DFT results

Ba2GaTaO6 [Fm-3m]
functional: HSE06
calculated smallest direct gap: 5.470 eV

CuGa2AsS2 [No. 119]
functional: r2SCAN
volume: 20.0 Å³ per atom

YSc2GaN4 [Cmmm], -0.8% biaxial strain in the (001) plane
functional: PBEsol on HSE06 bands+SOC
electron mobility at 300 K (mean over directions): 462.3 cm²/(V s)
electron mobility at 300 K (in the strained plane, on average): 393.5 cm²/(V s)
electron mobility at 300 K (normal to the strained plane): 599.8 cm²/(V s)
hole mobility at 300 K (mean over directions): 218.8 cm²/(V s)
hole mobility at 300 K (in the strained plane, on average): 253.5 cm²/(V s)
hole mobility at 300 K (normal to the strained plane): 149.3 cm²/(V s)

C2N2 [No. 61], pressurized to 4 GPa
functional: HSE06+BSE
binding energy of the lowest direct exciton: 2.365 eV
energy of the lowest bright exciton: 4.339 eV
refractive index at 589 nm with excitons: 1.852
measured: C2N2 (Pbca): refractive index 1.462 (film, at 670 nm, 100 K, two-laser interferometry)

RbCrF6 [No. 148]
functional: LDA+U
largest spin moment on one atom: 1.063 μB

CaAlYZn [No. 99]
functional: PET-OMat-S (machine-learned potential)
elastic constant C44: 41.55 GPa
Poisson's ratio (Hill average): 0.253
longitudinal speed of sound in a polycrystal: 4.691 km/s
transverse speed of sound in a polycrystal: 2.697 km/s
elastic Debye temperature: 307.9 K

K2Pb2S3 [C2/m]
functional: HISS
calculated band gap: 2.05 eV

AlB4N5 [No. 44], biaxially strained by +1% in the (001) plane
functional: PBEsol
remark: without LO-TO splitting
top optical phonon: 1130 cm⁻¹

TiAgNiAl [No. 216]
functional: optB88-vdW
energy of formation: -0.30 eV per atom

MgCd3HgSeTe4 [No. 8]
functional: HSE06
calculated band gap: 1.29 eV

Zr2CO [No. 123]
functional: r²SCAN+rVV10
energy of formation: -1.97 eV per atom

wurtzite BN, biaxially strained by +1% in the (11-20) plane
functional: r2SCAN
lattice constant a: 2.564 Å
lattice constant c: 4.254 Å
density: 3.422 g/cm³
mean distance to the nearest neighbour: 1.566 Å
shortest distance from N to its first shell of neighbours: 1.566 Å
longest distance from N to its first shell of neighbours: 1.594 Å
measured: unstrained BN (w-BN, P63mc): a = 2.55, c = 4.213 Å (298 K, X-ray structural analysis); unstrained BN (wurtzite, P63mc): density 3.48 g/cm³ (300 K)

SrPdRhGe2 [No. 119]
functional: PBEsol
energy of formation: -0.74 eV per atom

Rb2CsKAg4Se4 [No. 12]
functional: PET-OMat-S (machine-learned potential)
bulk modulus: 26 GPa

zinc-blende AlP [F-43m]
functional: HISS
calculated band gap: 2.63 eV
measured: band gap 2.45 eV (300 K)

Mg6NiPtPd4 [No. 139], uniaxial strain ε = -1.6% along [001]
functional: PBEsol
remark: without LO-TO splitting
top optical phonon: 327 cm⁻¹

SrPb3S4 [No. 166]
functional: r2SCAN
lowest optical phonon at the zone centre (negative if imaginary): 33.28 cm⁻¹

Ge2MoSiO6 [No. 146]
functional: r2SCAN
density of states within about 0.4 eV of the Fermi level: 0.305 states/eV per atom
spin polarisation near the Fermi level: 100 %
largest spin moment on one atom: 1.748 μB

ordered Hf0.5Ti0.5O2 [No. 109], uniaxial strain ε = +1.2% along [001]
functional: PET-OMat-S+D3(BJ) (machine-learned potential)
energy relative to the unstrained cell: 1.945 meV/atom
uniaxial stress, positive in tension: 4.465 GPa

TiNiSi [No. 129], in the unit cell of ZrNiSi
functional: HSE06
calculated band gap: 0.00 eV

Sc3TiSn2N2 [No. 156]
functional: PBEsol
lowest optical phonon at the zone centre (negative if imaginary): 65.13 cm⁻¹
resistivity from phonons at 300 K (in the basal plane): 12.28 μΩ cm
resistivity from phonons at 300 K (along c): 77.61 μΩ cm
electron-phonon coupling constant λ: 0.230
electrons' mean free path at 300 K: 10.65 nm

ordered Sc0.5In0.5N [No. 141], biaxially strained by -0.75% in the (001) plane
functional: PBEsol
volume: 11.8 Å³ per atom

Mn3HgS2Te2 [No. 156]
functional: PBEsol
remark: not the ground state; without LO-TO splitting
top optical phonon: 296 cm⁻¹

NiCuTe [No. 216]
functional: MS2
density of states within about 0.2 eV of the Fermi level: 0.516 states/eV per atom
mean Fermi velocity: 6.017 10⁵ m/s

MgScIrRh [No. 216]
functional: revTPSS
remark: doubtful: it includes the strain energy of another functional's geometry
energy of formation: -0.67 eV per atom

MgCdHgSeTe2 [No. 1]
functional: PBEsol
remark: doubtful: it relaxed to a cell whose proportions differ from the given one's by over 8%
highest zone-centre vibration of the computed cell: 267.4 cm⁻¹
energy of mixing from Cd2HgSeTe2 and Mg2HgSeTe2 in the Cm structure: -7.143 meV/atom

spinel MgV2O4 [No. 227], biaxially strained by +3% in the (001) plane
functional: PBEsol
remark: not the ground state; without LO-TO splitting
top optical phonon: 658 cm⁻¹

Co2NiSi3 [C2/m]
functional: r2SCAN
energy of formation: -0.29 eV per atom

GaAlN2 [R-3m], at 9 GPa
functional: PET-OMAD-S (machine-learned potential)
volume: 8.6 Å³ per atom

Pb4Cd2Se5Te [No. 164]
functional: HSE06
energy of formation: -0.57 eV per atom

Heusler ScPd2In [Fm-3m]
functional: PET-OMAD-S (machine-learned potential)
energy of formation: -0.86 eV per atom

Ni7Ge [No. 225], biaxially strained by +1.2% in the (001) plane
functional: PET-OMat-S (machine-learned potential)
energy relative to the unstrained cell: 1.796 meV/atom
mean in-plane stress, positive in tension: 2.094 GPa